DFT results

Calculations on IrRh6In (P4/mmm) (+3% uniaxial strain along [001]) with r2SCAN yield a length of lattice vector a of 3.824 Å, a c of 8.038 Å, a density of 13.06 g/cm³, an average nearest-neighbour interatomic distance of 2.692 Å, a minimum first-shell coordination distance d_min of Ir of 2.689 Å and a maximum first-shell bond length around iridium of 2.704 Å. Calculations on the Ta-Nb-Mo compound TaNb2Mo4 (R3m, No. 160) with r2SCAN yield a length of lattice vector a of 3.052 Å, a c of 44.46 Å, a density of 10.42 g/cm³ and an average nearest-neighbour interatomic distance of 2.703 Å. Calculations on NbTiMoS6 (P3m1) with rVV10 yield a length of lattice vector a of 3.319 Å, a c of 18.18 Å, a density of 4.108 g/cm³ and an average nearest-neighbour interatomic distance of 2.466 Å. With r²SCAN+D3(BJ), we obtain for Hg3Bi2S2Cl8 (C2/m) (-0.8% biaxial strain in the (100) plane) a length of lattice vector a of 13.09 Å, a b-axis lattice constant of 7.367 Å, a c of 9.216 Å, a density of 5.733 g/cm³, an average nearest-neighbour interatomic distance of 2.585 Å and a minimum first-shell coordination distance d_min of Hg of 2.398 Å. Experiment gives Hg3Bi2S2Cl8 (C2/m) a = 12.938, b = 7.383, c = 9.261 Å (on the paper's own axes). Experiment gives unstrained Hg3Bi2S2Cl8 (monoclinic) a density of 5.744 g/cm³ (X-ray density). With r2SCAN, we obtain for zirconium tungsten carbide (Zr3W3C5) (Cm, No. 8) (-2% biaxial strain in the (001) plane) a length of lattice vector a of 5.415 Å, a b-axis lattice constant of 9.363 Å, a c of 5.609 Å, a density of 10.93 g/cm³, an average nearest-neighbour interatomic distance of 2.118 Å and a minimum first-shell coordination distance d_min of C of 2.043 Å. Calculations on the Rh-Co-Ga compound RhCo4Ga5 (P4/mmm, No. 123) (+0.5% uniaxial strain along [001]) with PBEsol yield a length of lattice vector a of 2.882 Å, a c of 14.30 Å, a density of 9.610 g/cm³, an average nearest-neighbour interatomic distance of 2.476 Å, a minimum first-shell coordination distance d_min of Ga of 2.460 Å and a maximum first-shell bond length around gallium of 3.146 Å. Calculations on SrNi2P2 (I4/mmm) (+2.4% biaxial strain in the (110) plane) with r2SCAN yield a length of lattice vector a of 3.893 Å, a c of 11.40 Å, a density of 5.139 g/cm³, an average nearest-neighbour interatomic distance of 2.430 Å, a minimum first-shell coordination distance d_min of P of 2.235 Å and a maximum first-shell bond length around phosphorus of 2.235 Å. With r2SCAN, we obtain for the Zr-Pt-Ag compound ZrPt6Ag (P4/mmm, No. 123) (-1.2% biaxial strain in the (001) plane) a length of lattice vector a of 3.951 Å, a c of 8.117 Å, a density of 17.95 g/cm³, an average nearest-neighbour interatomic distance of 2.794 Å, a minimum first-shell coordination distance d_min of Pt of 2.794 Å and a maximum first-shell bond length around platinum of 2.846 Å. With PBEsol, we obtain for gamma′-Ni3Al (-0.8% uniaxial strain along [111]) a length of lattice vector a of 3.514 Å, a density of 7.773 g/cm³, an average nearest-neighbour interatomic distance of 2.477 Å, a minimum first-shell coordination distance d_min of Ni of 2.477 Å, a maximum first-shell bond length around nickel of 2.493 Å and a mean lateral strain ε_lat of 0.174 %. As measured, unstrained Ni3Al (L12, Pm-3m) has a density of 7.4 g/cm³. As measured, unstrained Ni3Al (L1_2, Pm-3m) has a = 3.577 Å (powder, 298 K, annealed, X-ray diffraction). With rev-vdW-DF2, we obtain for Mo3VS8 (P-6m2) (at 3 GPa) a length of lattice vector a of 3.139 Å, a c of 23.50 Å, a density of 4.927 g/cm³, an average nearest-neighbour interatomic distance of 2.383 Å, a minimum first-shell coordination distance d_min of V of 2.337 Å and a maximum first-shell bond length around vanadium of 2.337 Å. Calculations on cadmium tin sulfide (Cd4SnS5) (I4/mmm, No. 139) with r2SCAN yield a length of lattice vector a of 3.923 Å, a c of 27.51 Å, a density of 5.717 g/cm³ and an average nearest-neighbour interatomic distance of 2.712 Å. Calculations on AsPTe2S4 (P1) with PBEsol yield a length of lattice vector a of 4.760 Å, a b-axis lattice constant of 5.889 Å, a c of 8.526 Å, a density of 3.619 g/cm³ and an average nearest-neighbour interatomic distance of 2.242 Å. With r2SCAN, we obtain for iron nickel boride (Fe2NiB) (I-4, No. 82) a length of lattice vector a of 8.541 Å, a c of 4.234 Å, a density of 7.793 g/cm³, an average nearest-neighbour interatomic distance of 2.129 Å, a minimum first-shell coordination distance d_min of Ni of 2.112 Å and a maximum first-shell bond length around nickel of 2.708 Å. With r2SCAN, we obtain for the Ti-W-Cu compound Ti2WCu6 (P6/mmm, No. 191) (at 4.5 GPa) a length of lattice vector a of 7.237 Å, a c of 2.504 Å, a density of 9.664 g/cm³, an average nearest-neighbour interatomic distance of 2.441 Å and a ⟨dNN⟩ (W site, 14-fold coordination) of 2.686 Å. With PBEsol, we obtain for tetragonal perovskite SnTiO3 a length of lattice vector a of 3.795 Å, a c of 4.487 Å, a density of 5.513 g/cm³, an average nearest-neighbour interatomic distance of 1.953 Å and a minimum distance from Sn to any other atom of 2.357 Å. With r2SCAN, we obtain for MnRuZn4 (Immm) (remark: not the ground state) a length of lattice vector a of 4.193 Å, a b-axis lattice constant of 5.381 Å, a c of 7.296 Å, a density of 8.422 g/cm³ and an average nearest-neighbour interatomic distance of 2.513 Å. Calculations on molybdenum rhenium sulfide (MoReS4) (P-6m2, No. 187) (at 1 GPa) with r²SCAN+rVV10 yield a length of lattice vector a of 3.192 Å, a c of 12.04 Å, a density of 6.416 g/cm³, an average nearest-neighbour interatomic distance of 2.398 Å, a minimum first-shell coordination distance d_min of S of 2.387 Å and a maximum first-shell bond length around sulfur of 2.408 Å. With rev-vdW-DF2, we obtain for V2CrS4Se2 (P3m1, No. 156) (+0.75% biaxial strain in the (0001) plane) a length of lattice vector a of 3.193 Å, a c of 18.63 Å, a density of 4.443 g/cm³, an average nearest-neighbour interatomic distance of 2.380 Å, a minimum first-shell coordination distance d_min of Se of 2.421 Å and a maximum first-shell bond length around selenium of 2.423 Å. Calculations on HfZrTi2Ni4Si4 (Cm) with r2SCAN yield a length of lattice vector a of 7.050 Å, a b-axis lattice constant of 7.242 Å, a c of 7.070 Å, a density of 6.771 g/cm³, an average nearest-neighbour interatomic distance of 2.482 Å and a lattice parameter β (conventional cell) of 104.5 °. Calculations on Re2MoTe6 (C2/m) (at 4 GPa) with r²SCAN+rVV10 yield a length of lattice vector a of 16.87 Å, a b-axis lattice constant of 3.383 Å, a c of 7.873 Å, a density of 9.826 g/cm³, an average nearest-neighbour interatomic distance of 2.646 Å and a minimum first-shell coordination distance d_min of Mo of 2.728 Å. Calculations on O1-NiO2 (P-3m1) (+3% uniaxial strain along [0001]) with HSE06+D3 yield a length of lattice vector a of 2.759 Å, a density of 4.831 g/cm³, an average nearest-neighbour interatomic distance of 1.847 Å, a minimum first-shell coordination distance d_min of O of 1.847 Å and a maximum first-shell bond length around oxygen of 1.847 Å. With r2SCAN, we obtain for scandium iron aluminum silicide (Sc2FeAl4Si2) (I4/mmm, No. 139) a length of lattice vector a of 3.985 Å, a c of 18.75 Å, a density of 3.455 g/cm³ and an average nearest-neighbour interatomic distance of 2.539 Å. Calculations on lanthanum phosphide (La2P) (I4/mmm, No. 139) (-0.75% biaxial strain in the (001) plane) with r2SCAN yield a length of lattice vector a of 4.359 Å, a c of 17.13 Å, a density of 6.301 g/cm³, an average nearest-neighbour interatomic distance of 3.107 Å, a minimum first-shell coordination distance d_min of La of 3.082 Å and a maximum first-shell bond length around lanthanum of 3.201 Å. With rVV10, we obtain for SnSbAs2 (R3m, No. 160) a length of lattice vector a of 4.061 Å, a c of 23.24 Å, a density of 5.858 g/cm³ and an average nearest-neighbour interatomic distance of 2.779 Å.